Simulation summary

Q: What does HSE06 give for CsSbF6 in Fm-3m?
A: The net magnetic moment is 0.00 μB per atom.

Q: What does r2SCAN give for Sc2Mn3Co in C2/m?
A: The density is 5.61 g/cm³, the cohesive energy is 3.91 eV/atom and the states at Fermi level is 0.751 per eV per atom.

Q: What does r2SCAN give for NbW9 in P4/mmm?
A: The density is 18.06 g/cm³, the energy above competing phases is -2 meV/atom, the cohesive energy is 7.84 eV/atom and the states at Fermi level is 0.36 per eV per atom.

Task: estimate the r2SCAN result for Fe6ZnGe6 in P6/mmm.
Answer: net magnetic moment 0.00 μB per atom

Task: estimate the r2SCAN result for ThMnCo4 in Cmmm.
Answer: formation energy -0.09 eV per atom

Q: What does derived from a Pourbaix diagram (r2SCAN+U, with tabulated energies of ions and oxides) give for Ni2ScSbO6 in R3?
A: The largest driving force per Ni atom to decompose in water at pH 14 from 0.6 to 1.5 V is 0.50 eV.

Task: estimate the HSE06 result for BaBiCuTe3 in Cmcm.
Answer: calculated band gap 1.36 eV

Q: What does PBE give for TbB2H2 in P-3m1 (remark: 4f moments left out)?
A: The net magnetic moment is 0.00 μB per atom.

Q: What does PBE give for Ta3Rh4Al in P4/mmm?
A: The density is 13.20 g/cm³, the energy above competing phases is -16 meV/atom, the cohesive energy is 6.99 eV/atom and the states at Fermi level is 0.37 per eV per atom.

Task: estimate the r2SCAN+rVV10 result for Li2VF6 in P-31m (remark: the magnetic order is undecided).
Answer: net magnetic moment 0.11 μB per atom

Q: What does r2SCAN+U+rVV10 give for Ni2MnF6 in P4_2/mnm?
A: The largest atomic moment is 4.23 μB, the magnetisation is 0.00 T and the lead of parallel spins over the best other order is -27 meV per magnetic atom.

Q: What does r2SCAN give for TaCrReB6 in P3m1 (spin-restricted)?
A: The shear modulus is 256 GPa and the Young's modulus is 603 GPa.